With r²SCAN, we obtain for α-Ca (under uniaxial strain of -1% in the [001] direction) a calculated band gap of 0.0 eV. When unstrained Ca (fcc, Fm-3m) is measured, the band gap is 0 eV (a metal, no gap).
Calculations on ZrSiC2 [P63mc] with HSE06@PBE yield a calculated band gap of 1.6 eV.
Calculations on NbFeTe2Se2 [P-6m2, hexagonal] with GGA-PBEsol yield a calculated band gap of 0.0 eV.
Calculations on Zr3CN2 [C2/m, monoclinic] (C2/m ordered phase, 44% dissimilar pairs) with TPSS yield a calculated band gap of 0.0 eV.
Calculations on LaTaO4 [P-4m2] (at 2.5 GPa) with r2SCAN+rVV10 yield a calculated band gap of 2.3 eV.
With HSE06@PBE, we obtain for Cd5Zn3S7Se [P3m1] a calculated band gap of 1.5 eV.
With r²SCAN, we obtain for HgPSe2 [R-3m, rhombohedral] (under 1 GPa) a calculated band gap of 0.0 eV.
Calculations on Be2RbBO3F2 [R32, rhombohedral] (lattice fixed to that of KBe2BO3F2) with HSE06@PBE yield a calculated band gap of 8.3 eV. Measurements on unstrained Be2RbBO3F2 (R32) find an optical gap of 8.18 eV (UV absorption edge).
With r²SCAN, we obtain for yttrium scandium gallium nitride (YScGaN3) [Imm2, orthorhombic] a calculated band gap of 1.4 eV.
Calculations on tungsten molybdenum rhenium sulfide (W2MoReS8) [Cm, monoclinic] with PBE+D3(BJ) yield a calculated band gap of 0.0 eV.
With rev-vdW-DF2, we obtain for Ge6S3SeTe2 [C2/m] a calculated band gap of 0.2 eV.
With GGA-PBEsol, we obtain for CuAu-type PtNi (AFM, alternating (110) planes) a calculated band gap of 0.0 eV. When Pt0.5Ni0.5 (alloy, disordered fcc, Fm-3m) is measured, the band gap is 0 eV (a metal, no gap).
With GGA-PBEsol, we obtain for In2S2Se [Cc, monoclinic] (-4.5% biaxial strain in (001), no Poisson relaxation) a calculated band gap of 0.6 eV.
Calculations on L12 Ni3Pt [Pm-3m] with vdW-DF2 yield a calculated band gap of 0.0 eV.
With PBE+D3(BJ), we obtain for beta-In2Se3 [R-3m, rhombohedral] (ε_biax = +1.5% in the (0001) plane) a calculated band gap of 0.0 eV. Experimentally, unstrained In2Se3 (β, R-3m) has a band gap of 1.31 eV.
With r²SCAN, we obtain for strontium calcium silicide (SrCa3Si8) [C222, orthorhombic] (under uniaxial strain of -3.6% in the [010] direction) a calculated band gap of 0.0 eV.
Calculations on ZrHfO4 [P-4m2] with HSE06@PBE yield a calculated band gap of 6.3 eV.
With HSE06@PBE, we obtain for gallium aluminum nitride (GaAlN2) [P3m1, trigonal] a calculated band gap of 3.7 eV.
With LDA, we obtain for zinc gallium scandium oxide (Zn2GaSc3O8) [Cm, monoclinic] (lattice fixed to that of Zn2GaAl3O8) a calculated band gap of 3.0 eV.
With GGA-PBEsol, we obtain for half-Heusler NiTiGe a calculated band gap of 0.7 eV.
Calculations on RbCsGe2I6 [P4/mmm, tetragonal] with HSE06@PBE yield a calculated band gap of 0.7 eV.
Calculations on nickel zinc gallium antimonide (Ni3Zn3GaSb) [Amm2, orthorhombic] (ε_biax = +2.4% in the (001) plane) with WC yield a calculated band gap of 0.0 eV.
With HSE06@PBE, we obtain for gallium aluminum oxide (GaAlO3) [R-3c, rhombohedral] a calculated band gap of 4.5 eV. In experiments on GaAlO3 (alloy, R-3c), the band gap is 6.45 eV (film, XPS energy-loss onset).
Calculations on intermetallic RuIrNi [I4mm, tetragonal] (lattice fixed to that of RuCoNi) with LAK yield a calculated band gap of 0.0 eV.